Simulation summary

We ran r2SCAN+U on Sr2CrOsO6 [P4/nnc] and found that its net magnetic moment is 0.00 μB/atom. In the lab, Sr2CrOsO6 (R-3) shows a saturation moment per atom of 0.022 μB (polycrystal, 4.5 K, vibrating-sample magnetometry up to 35 T).